{"compound": "CsCl-type LuPd", "space_group": "Pm-3m", "method": "PBEsol", "remark": "not checked against measurements; the phonons aren't converged", "electron-phonon coupling parameter": 0.286, "transport EPC constant λ_tr": 0.346, "Allen-Dynes logarithmic average phonon frequency [meV]": 9.22}
{"compound": "Heusler LiIrGa2", "observed": "electron–phonon coupling constant = 0.57 (polycrystal, by McMillan's formula, inverted McMillan formula from Tc and the Debye temperature)", "method": "r²SCAN + spin-orbit coupling", "remark": "not checked against measurements", "electron-phonon coupling parameter": 0.873, "transport EPC constant λ_tr": 0.861, "Allen-Dynes logarithmic average phonon frequency [meV]": 9.11}
{"compound": "AlB2", "space_group": "P6/mmm", "method": "RPBE", "remark": "not checked against measurements", "electron-phonon coupling parameter": 0.451, "transport electron-phonon coupling constant λ_tr along a": 0.389, "λ_tr along the c axis": 0.512, "Allen-Dynes logarithmic average phonon frequency [meV]": 45.4}
{"compound": "FeB-type HfSi", "space_group": "Pnma", "method": "r²SCAN + spin-orbit coupling", "remark": "not checked against measurements", "electron-phonon coupling parameter": 0.137, "transport electron-phonon coupling constant λ_tr along a": 0.137, "b-axis transport EPC constant": 0.140, "λ_tr along the c axis": 0.134, "Allen-Dynes logarithmic average phonon frequency [meV]": 20.8}
{"compound": "half-Heusler MgNiBi", "method": "PBEsol", "remark": "not checked against measurements", "electron-phonon coupling parameter": 0.279, "transport EPC constant λ_tr": 0.270, "Allen-Dynes logarithmic average phonon frequency [meV]": 13.6}
{"compound": "D019 MoIr3", "method": "r2SCAN", "remark": "not checked against measurements", "electron-phonon coupling parameter": 0.405, "transport electron-phonon coupling constant λ_tr along a": 0.409, "λ_tr along the c axis": 0.423, "Allen-Dynes logarithmic average phonon frequency [meV]": 18.8}
{"compound": "ZrNi2Al5", "space_group": "I4/mmm", "method": "RPBE", "remark": "not checked against measurements", "electron-phonon coupling parameter": 0.206, "transport electron-phonon coupling constant λ_tr along a": 0.238, "λ_tr along the c axis": 0.198, "Allen-Dynes logarithmic average phonon frequency [meV]": 21.8}
{"compound": "bcc Nb", "observed": "electron–phonon coupling constant = 1.16 (femtosecond pump-probe reflectivity)", "method": "r²SCAN + spin-orbit coupling", "remark": "not checked against measurements; the phonons aren't converged", "electron-phonon coupling parameter": 1.65, "transport EPC constant λ_tr": 1.49, "Allen-Dynes logarithmic average phonon frequency [meV]": 10.5}
{"compound": "ScCo2Si2", "space_group": "I4/mmm", "method": "RPBE", "remark": "not checked against measurements", "electron-phonon coupling parameter": 0.221, "transport electron-phonon coupling constant λ_tr along a": 0.246, "λ_tr along the c axis": 0.243, "Allen-Dynes logarithmic average phonon frequency [meV]": 25.2}
{"compound": "LiPd2Sn", "space_group": "Fm-3m", "method": "r2SCAN", "remark": "not checked against measurements; the phonons aren't converged; the lattice has imaginary phonons at 295 K in one or more functionals", "electron-phonon coupling parameter": 0.450, "transport EPC constant λ_tr": 0.513, "Allen-Dynes logarithmic average phonon frequency [meV]": 8.58}
{"compound": "AlB2-type TaB2", "space_group": "P6/mmm", "method": "RPBE", "remark": "not checked against measurements", "electron-phonon coupling parameter": 0.998, "transport electron-phonon coupling constant λ_tr along a": 0.935, "λ_tr along the c axis": 0.997, "Allen-Dynes logarithmic average phonon frequency [meV]": 20.5}
{"compound": "Nb3Be2", "space_group": "P4/mbm", "method": "RPBE", "remark": "not checked against measurements", "electron-phonon coupling parameter": 0.683, "transport electron-phonon coupling constant λ_tr along a": 0.681, "λ_tr along the c axis": 0.704, "Allen-Dynes logarithmic average phonon frequency [meV]": 18.8}
{"compound": "CaAg", "space_group": "Cmcm", "method": "r2SCAN", "remark": "not checked against measurements", "electron-phonon coupling parameter": 0.286, "transport electron-phonon coupling constant λ_tr along a": 0.275, "b-axis transport EPC constant": 0.271, "λ_tr along the c axis": 0.255, "Allen-Dynes logarithmic average phonon frequency [meV]": 9.06}
{"compound": "HfMo2", "space_group": "Fd-3m", "method": "r²SCAN + spin-orbit coupling", "remark": "not checked against measurements", "electron-phonon coupling parameter": 0.276, "transport EPC constant λ_tr": 0.284, "Allen-Dynes logarithmic average phonon frequency [meV]": 18.6}
{"compound": "RhZn", "space_group": "Pm-3m", "method": "r2SCAN", "remark": "not checked against measurements", "electron-phonon coupling parameter": 0.205, "transport EPC constant λ_tr": 0.214, "Allen-Dynes logarithmic average phonon frequency [meV]": 14.3}
{"compound": "θ-CuGa2", "method": "r2SCAN", "remark": "not checked against measurements", "electron-phonon coupling parameter": 0.376, "transport electron-phonon coupling constant λ_tr along a": 0.410, "λ_tr along the c axis": 0.349, "Allen-Dynes logarithmic average phonon frequency [meV]": 13.9}